Bi2 Ga1 Sb1 Te6 [Pm] / r2SCAN+rVV10 / cell parameter a 7.426 angstrom / lattice parameter b 4.242 angstrom / length of lattice vector c 10.58 angstrom / mass per unit volume 6.998 g/cm^3 / mean NN distance 2.932 angstrom / β (conventional cell) 101.8 deg
w-BN, Ga_B, 1 of 36 replaced / evGW0@r2SCAN / calculated largest energy gap near the Fermi level 6.712 eV / calculated ε(lowest unoccupied) − ε(highest occupied) 6.712 eV [lab value: undoped BN (hexagonal, P63/mmc): band gap 6.4 eV (approximate)]
Cl9 Cs5 Nb2 S4 [Immm] / SCAN+rVV10 / calculated largest energy gap near the Fermi level 2.082 eV / calculated ε(lowest unoccupied) − ε(highest occupied) 2.082 eV
Cu2 S3 Sn1(100) surface [Cmc21], film 17.0 angstroms in thickness / MS1 / ionization potential (IP) 4.84 eV [lab value: Cu2 S3 Sn1 (Cc): ionisation energy 5.18 eV (powder, photoemission yield spectroscopy)]